First-principles data

Within PBEsol, Al3GaAs4 (space group No. 8) (Cm order with 46% unlike pairs) is found to have a density of 4.087 g/cc, a mean nearest-neighbor separation of 2.457 Å, a lattice constant a of 13.91 Å, a cell parameter along the b axis of 8.030 Å, a cell length c of 6.952 Å and a β (conventional cell) of 109.5 degrees. Within PBE, beta-Ge3N4 (space group P63/m) (-0.5% biaxial strain in the (0001) plane) is found to have a calculated lowest direct bandgap of 1.849 eV. Within PBEsol, Co6NbGe6 (space group No. 191) is found to have a density of states within about 0.4 eV of the Fermi energy of 0.764 states/eV per atom. V3Pb (space group P63/mmc) (-1% biaxial strain in the (0001) plane) was studied in PBEsol, where its mean atomic volume equals 15.5 A^3/atom. Experiment gives unstrained V3Pb (Pm-3n) a volume of 15.04 Å³/atom (diffraction). Within r2SCAN, GeSiO4 (space group P-421m) is found to have a calculated Eg of 3.76 eV. GeSi2 (space group No. 156) (+2% uniaxial strain along [0001]) was studied in GW (G0W0@PBE), where its calculated Eg equals 0.91 eV. Nb2TaNa3O9 (space group No. 164) (at 5 GPa) was studied in PET-OMat-S (machine-learned potential), where its mean atomic volume equals 12.5 A^3/atom. Fe3Co2Ni (space group Cmmm) (-2% biaxial strain in the (001) plane) was studied in PBE, where its mean atomic volume equals 11.4 A^3/atom. Within PBEsol, GaBCO (space group No. 156) (at 10 GPa) is found to have a calculated Eg of 0.00 eV. Within HSEsol, a sheet of InSbSe3 is found to have a calculated Eg of 1.18 eV. Within SevenNet-l3i5 (machine-learned potential), TiRuLa2O6 (space group No. 225) is found to have a formation energy of -2.65 eV atom⁻¹. Within PBE, Re2W2S7Se (space group No. 156) is found to have a density of states within about 0.4 eV of the Fermi energy of 0.386 states/eV per atom. Within PBEsol, Nb3Ta2C2N3 (space group No. 38) (+1.2% biaxial strain in the (001) plane) is found to have a calculated Eg of 0.00 eV. Within PBEsol, VZrTe8 (space group No. 89) (-0.5% uniaxial strain along [110]) is found to have an average strain perpendicular to the loading direction of 0.107 %. Cd2ZnSeTe2 (space group P3m1) was studied in revPBE+D3(BJ), where its calculated lowest direct bandgap equals 0.701 eV. Nb3CaBa2O9 (space group No. 65) (+1% uniaxial strain along [100]) was studied in PBE, where its calculated Eg equals 0.00 eV. Mo2WNbS8 (space group No. 156) (+0.75% uniaxial strain along [1-100]) was studied in PBE+D3(BJ), where its average strain perpendicular to the loading direction equals -0.138 %. HfWO5 (space group I4mm) was studied in HSE06, where its calculated Eg equals 2.94 eV. Within PBE, Mg3ZnSe4 (space group P-43m) is found to have a C44 of 25.59 GPa, an isotropic Poisson ratio (VRH) of 0.331, a vL (polycrystal) of 4.468 km/s, a speed of sound (shear waves, polycrystal) of 2.243 km/s and a ΘD (elastic) of 252.6 K. Within PBE, Ta2Nb2CN3 (space group P-6m2) (-0.8% biaxial strain in the (0001) plane) is found to have a mean atomic volume of 11.0 A^3/atom. Within EAM (force field), Cu3Pt7 (space group No. 5) is found to have a Hill shear modulus of 49.71 GPa and a VRH Young's modulus of 138.1 GPa. HgZn2S2Te (space group No. 156) was studied in PBEsol, where its mean atomic volume equals 23.8 A^3/atom. B3NAsSb (space group No. 156) was studied in PBE, where its formation energy equals 0.52 eV atom⁻¹. LaFeO3 (lanthanum ferrite) (space group No. 221) (at 3 GPa) was studied in PBEsol, where its density equals 7.417 g/cc, its mean nearest-neighbor separation equals 2.051 Å and its shortest Fe nearest-neighbor distance equals 1.894 Å. In the lab, LaFeO3 (orthorhombic, Pnma) at ambient pressure shows a density of 6.63 g/cm³.